Computed values

La₄Cd₂Zn₂SbP₃O₄ (Fmm2, no. 42); EV93; calculated bandgap 1.0 eV
Ta2Nb5 (I4/mmm), (110) surface, 9.3 Å film; HSE06; calculated bandgap 0.0 eV
SrRh₂Sn₂ (P4/nmm, no. 129); optB88-vdW; calculated bandgap 0.0 eV
SrPb2Se3 (Immm); HSE06; calculated bandgap 1.8 eV
Ni₃AgAl₄ (Im-3m, no. 229); LDA; calculated bandgap 0.0 eV
(1 0 0)-oriented Ba₂CdBi₂ surface (Cmc2₁, no. 36), 10.0 Å slab; HSEsol; calculated bandgap 0.7 eV
RbBiF6 (R-3), (11-20) surface, 3.9 Å film; r²SCAN+SOC; calculated bandgap 4.3 eV
(0 0 1)-oriented Ca₂BiF surface (P4/nmm, no. 129), 8.8 Å slab; HSEsol+SOC; calculated bandgap 1.0 eV
Ba2CuGe2O7 (P-421m); PBEsol; calculated bandgap 0.3 eV
MgN₆ (Fddd, no. 70); r2SCAN; calculated bandgap 4.6 eV
Au6Sn3Bi (Cmc21), (010) surface, 10.8 Å film; HSE06; calculated bandgap 0.0 eV
CdSnO₃ (Pnma, no. 62); HSE06; calculated bandgap 2.5 eV; vs experiment: optical gap 3.0 eV (at an unstated temperature)
InSnBi (P3m1, no. 156); HSE06; calculated bandgap 0.0 eV
ordered Na₀.₅Li₀.₅CaInF₆ (P3, no. 143); evGW@r²SCAN; calculated bandgap 9.3 eV
(0 1 0)-oriented LaRu₂B₂ surface (Fddd, no. 70), 9.1 Å slab; HSE03; calculated bandgap 0.0 eV
In5P3Sb2 (C2), (100) surface, 14.5 Å film; HISS+SOC; calculated bandgap 1.6 eV
VMnAl2 (F-43m), (110) surface, 12.4 Å film; LDA (remark: doubtful); calculated bandgap 0.0 eV
TiMnIrGe (F-43m); HISS; calculated bandgap 1.7 eV
(0 0 1)-oriented Au₃Ag₂Zn₂ surface (C2/m, no. 12), 6.3 Å slab; HISS; calculated bandgap 0.0 eV
Nb5CrMn4 (P4/mmm), (110) surface, 6.4 Å film; PBEsol; calculated bandgap 0.0 eV
Au₃SbBi₂, (100) thin film, ~14 Å thick ({11-20} of the parent hexagonal lattice), outermost Bi replaced by Sn; HSE06; calculated bandgap 0.0 eV
EuGa₄ (I4/mmm, no. 139); HSE06; calculated bandgap 0.0 eV
Au₂SiO₃ (Cc, no. 9); PBEsol; calculated bandgap 1.1 eV
Y₂PtAs₂, (11-20) thin film, film thickness ~8 Å, plane indexed on the ordered lattice, Ag replacing the outermost Pt atoms; PBEsol; calculated bandgap 0.0 eV